{"compound": "AlB₃N₄", "space_group": "Pmm2, #25", "method": "rev-vdW-DF2", "a [angstrom]": 2.629, "cell length b [angstrom]": 6.252, "unit-cell parameter c [angstrom]": 9.384, "mass density [g/cm3]": 2.486, "mean nearest-neighbor separation [angstrom]": 1.481}
{"compound": "Ru₂Cl₃Br₃", "space_group": "Amm2, #38", "method": "rVV10", "a [angstrom]": 5.811, "cell length b [angstrom]": 10.81, "unit-cell parameter c [angstrom]": 6.260, "mass density [g/cm3]": 4.628, "mean nearest-neighbor separation [angstrom]": 2.452, "smallest first-neighbour distance of ruthenium [angstrom]": 2.409}
{"compound": "Al₂Ga₂InSb₅", "space_group": "Imm2, #44", "method": "DFT (PBEsol)", "a [angstrom]": 4.397, "cell length b [angstrom]": 4.401, "unit-cell parameter c [angstrom]": 31.04, "mass density [g/cm3]": 5.070, "mean nearest-neighbor separation [angstrom]": 2.678, "smallest first-neighbour distance of antimony [angstrom]": 2.658}
{"compound": "GeSi₂O₆", "space_group": "C222, #21", "system": "-1.5% biaxial strain in the (001) plane", "method": "DFT (PBEsol)", "a [angstrom]": 5.066, "cell length b [angstrom]": 8.913, "unit-cell parameter c [angstrom]": 5.773, "mass density [g/cm3]": 2.864, "mean nearest-neighbor separation [angstrom]": 1.627, "smallest first-neighbour distance of silicon [angstrom]": 1.611}
{"compound": "TiHf₄CN₄", "space_group": "R3m, #160", "system": "-0.75% uniaxial strain along [11-20]", "method": "DFT (PBE)", "a [angstrom]": 3.190, "unit-cell parameter c [angstrom]": 39.01, "mass density [g/cm3]": 12.09, "mean nearest-neighbor separation [angstrom]": 2.231, "smallest first-neighbour distance of carbon [angstrom]": 2.181, "d_max from C to its first coordination shell [angstrom]": 2.251}
{"compound": "MgSnO2", "space_group": "P21/m", "method": "r2SCAN+D3(BJ)", "a [angstrom]": 4.927, "cell length b [angstrom]": 3.488, "unit-cell parameter c [angstrom]": 7.435, "mass density [g/cm3]": 4.672, "mean nearest-neighbor separation [angstrom]": 2.022, "β (conventional cell) [degrees]": 103.2}
{"compound": "GaAlP₂", "space_group": "P-4m2, #115", "method": "DFT (PBEsol)", "a [angstrom]": 3.859, "unit-cell parameter c [angstrom]": 16.34, "mass density [g/cm3]": 3.247, "mean nearest-neighbor separation [angstrom]": 2.361, "smallest first-neighbour distance of phosphorus [angstrom]": 2.357, "d_max from P to its first coordination shell [angstrom]": 2.367}
{"compound": "2H-MoTe2", "space_group": "P63/mmc", "system": "-1% biaxial strain in the (0001) plane", "method": "rev-vdW-DF2", "a [angstrom]": 3.499, "unit-cell parameter c [angstrom]": 14.14, "mass density [g/cm3]": 7.782, "mean nearest-neighbor separation [angstrom]": 2.725, "smallest first-neighbour distance of molybdenum [angstrom]": 2.725, "d_max from Mo to its first coordination shell [angstrom]": 2.725, "experiment": "unstrained MoTe2 (P63/mmc): density 7.7 g/cm³; unstrained MoTe2 (hexagonal, P63/mmc): a = 3.52, c = 13.97 Å"}
{"compound": "β-TiBr₃", "space_group": "P6₃/mcm, #193", "system": "+3.6% biaxial strain in the (0001) plane", "method": "PBE+D3(BJ)", "a [angstrom]": 6.789, "unit-cell parameter c [angstrom]": 5.870, "mass density [g/cm3]": 4.076, "mean nearest-neighbor separation [angstrom]": 2.564, "smallest first-neighbour distance of titanium [angstrom]": 2.564, "d_max from Ti to its first coordination shell [angstrom]": 2.564, "experiment": "unstrained TiBr3 (P63/mcm): a = 6.595, c = 6.095 Å (powder); unstrained TiBr3 (rhombohedral, R-3): density 4.24 g/cm³ (X-ray diffraction)"}
{"compound": "Hf₅C₂N₃", "space_group": "R-3m, #166", "system": "-3% biaxial strain in the (0001) plane", "method": "DFT (PBE)", "a [angstrom]": 3.145, "unit-cell parameter c [angstrom]": 40.43, "mass density [g/cm3]": 13.78, "mean nearest-neighbor separation [angstrom]": 2.247, "smallest first-neighbour distance of nitrogen [angstrom]": 2.236, "d_max from N to its first coordination shell [angstrom]": 2.295}
{"compound": "TaSbV2O10", "space_group": "P4", "system": "-0.8% biaxial strain in the (001) plane", "method": "DFT (PBEsol)", "a [angstrom]": 6.679, "unit-cell parameter c [angstrom]": 3.920, "mass density [g/cm3]": 5.361, "mean nearest-neighbor separation [angstrom]": 1.763, "smallest first-neighbour distance of oxygen [angstrom]": 1.706, "d_max from O to its first coordination shell [angstrom]": 2.079}
{"compound": "VBe₁₂", "space_group": "I4/mmm, #139", "system": "+0.5% biaxial strain in the (001) plane", "method": "DFT (PBEsol)", "a [angstrom]": 7.255, "unit-cell parameter c [angstrom]": 4.141, "mass density [g/cm3]": 2.424, "mean nearest-neighbor separation [angstrom]": 2.155, "smallest first-neighbour distance of vanadium [angstrom]": 2.531, "d_max from V to its first coordination shell [angstrom]": 2.766, "experiment": "unstrained VBe12 (I4/mmm): a = 7.266 Å; unstrained VBe12 (I4/mmm): density 2.367 g/cm³ (X-ray density)"}
{"compound": "Mo₂S₃Se", "space_group": "P-3m1, #164", "method": "r2SCAN+D3(BJ)", "a [angstrom]": 3.201, "unit-cell parameter c [angstrom]": 24.99, "mass density [g/cm3]": 5.497, "mean nearest-neighbor separation [angstrom]": 2.423}
{"compound": "GaInCl₂Br₂", "space_group": "C2/m, #12", "system": "+1% biaxial strain in the (100) plane", "method": "rev-vdW-DF2", "a [angstrom]": 11.52, "cell length b [angstrom]": 3.739, "unit-cell parameter c [angstrom]": 8.253, "mass density [g/cm3]": 4.206, "mean nearest-neighbor separation [angstrom]": 2.603, "smallest first-neighbour distance of indium [angstrom]": 3.243}
{"compound": "SnGe₃Te₄", "space_group": "Cm, #8", "system": "+1.2% biaxial strain in the (001) plane", "method": "DFT (PBEsol)", "a [angstrom]": 7.531, "cell length b [angstrom]": 4.271, "unit-cell parameter c [angstrom]": 13.99, "mass density [g/cm3]": 6.365, "mean nearest-neighbor separation [angstrom]": 2.847, "smallest first-neighbour distance of germanium [angstrom]": 2.808}
{"compound": "Rh₃Ru₇", "space_group": "P-6m2, #187", "method": "DFT (PBEsol)", "a [angstrom]": 2.693, "unit-cell parameter c [angstrom]": 21.31, "mass density [g/cm3]": 12.61, "mean nearest-neighbor separation [angstrom]": 2.628, "smallest first-neighbour distance of ruthenium [angstrom]": 2.609, "d_max from Ru to its first coordination shell [angstrom]": 2.693}